{"formula": "orthorhombic FeB₄ (iron tetraboride)", "sg": "Pnnm, No. 58", "case": "uniaxially strained by +2% along [010]", "lab value": "unstrained FeB4 (Pnnm): volume 7.28 Å³/atom (diffraction)", "xc": "MACE-MPA-0 (machine-learned potential)", "volume [Å³ per atom]": 7.1}
{"formula": "Al₂Ti₅C₃ MAX phase", "case": "(112̄0)-plane biaxial strain: -1%", "xc": "GGA-PBEsol", "volume [Å³ per atom]": 12.7}
{"formula": "tetragonal TiZrHf₆N₂", "sg": "P4/mmm, No. 123", "case": "P4/mmm atomic arrangement with 33% mixed pairs", "xc": "r²SCAN", "volume [Å³ per atom]": 17.9}
{"formula": "CoAg4Cu3", "sg": "P3m1", "case": "+1.5% biaxial strain in the (10-10) plane", "xc": "EAM (force field)", "volume [Å³ per atom]": 14.9}